TiMoN (space group Imma, No. 74), (100)-oriented surface, 4.1 Å thick film by r²SCAN -> workfunction 3.53 eV
NbP (space group P-6m2), (11-20) surface, 11.6 Å film by GGA-PBE -> workfunction 4.04 eV
rock-salt scandium nitride, (110)-oriented surface, 4.7 Å thick film by GGA-PBEsol -> workfunction 3.36 eV
PdNiBiSb (space group P3m1), (11-20) surface, 8.3 Å film by GGA-PBE -> workfunction 4.47 eV
NbTaC2 (space group P4/mmm), (110) surface, 6.7 Å film by GGA-PBEsol -> workfunction 3.57 eV
Na2Pt (space group P6_3/mmc, No. 194), (10-10)-oriented surface, 16.9 Å thick film by rev-vdW-DF2 -> workfunction 2.60 eV
BaCuInH6 (space group F-43m), (110) surface, 10.8 Å film by GGA-PBE -> workfunction 3.79 eV
C40 niobium disilicide, (0001)-oriented surface, 8.8 Å thick film by GGA-PBE -> workfunction 4.00 eV [measured: NbSi2 (P6222): work function = 4.34 eV]
Ta2PdSe6 (space group C2/m), sheet, 2 layers by PBE+D3(BJ) -> workfunction 5.06 eV
BeFeCoSi (space group F-43m, No. 216), (110)-oriented surface, 7.5 Å thick film by DFT-LDA (remark: doubtful) -> workfunction 5.19 eV
ZrAgGe (space group I4/mmm), (001) surface, 7.2 Å film by GGA-PBEsol -> workfunction 3.85 eV
fcc palladium, (001)-oriented surface, 9.7 Å thick film by GGA-PBEsol -> workfunction 5.22 eV [measured: Pd (Fm-3m): work function = 5.12 eV (given as minus the chemical potential of the bulk metal)]
MoNbS4, atomically thin sheet by DFT-LDA -> workfunction 6.28 eV
In2Ga (space group Fmmm), (010) surface, 7.2 Å film by PW91 -> workfunction 3.89 eV
tungsten diselenide (WSe2), Va_W^{0} defect in a sheet, 36-site supercell by DFT-LDA -> workfunction 5.07 eV
fcc iridium (space group Fm-3m, No. 225), (111)-oriented surface, 11.2 Å thick film by GGA-PBE -> workfunction 5.53 eV [measured: work function = 5.76 eV (fcc, (111) face, listed as experimental)]